Calculated properties

Q: What does DFT (r2SCAN) give for Ba4NiTaO8 (Cmmm)?
A: The density is 7.031 g/cm³, the mean distance to the nearest neighbour is 2.189 Å, the lattice constant a is 5.739 Å, the lattice constant b is 13.20 Å, the lattice constant c is 5.720 Å and the mean distance from the Ta site to its 6 nearest neighbours is 1.998 Å.

Q: What does DFT (LDA) give for Mn5Co (P-62m) (+3% shear deformation between [0001] and [11-20])?
A: The theoretical band gap is 0.00 eV.

Q: What does DFT (r2SCAN) give for CrTiN2 (Pm) (with the lattice vectors of CrWN2)?
A: The density of states within about 0.4 eV of the Fermi level is 0.263 states/eV per atom, the spin polarisation near the Fermi level is 5.70 % and the largest spin moment on one atom is 2.492 μB.

Q: What does DFT-PBEsol give for Sc4PdCu2Ga (R-3m)?
A: The theoretical band gap is 0.00 eV.

Q: What does rVV10 give for C3S8 (P-1)?
A: The volume is 20.4 Å³ per atom.
When it is measured, the volume is 20.98 Å³/atom (diffraction).

Task: estimate the PBE0-1/3 result for In5AlP6 (Pm).
Answer: theoretical smallest direct gap 2.885 eV

Task: estimate the TASK result for SrZrF6 (Fm-3m).
Answer: theoretical smallest direct gap 8.825 eV

Q: What does AM05 give for TiCuNiGa (F-43m)?
A: The density of states within about 0.2 eV of the Fermi level is 0.456 states/eV per atom and the mean Fermi velocity is 3.249 10⁵ m/s.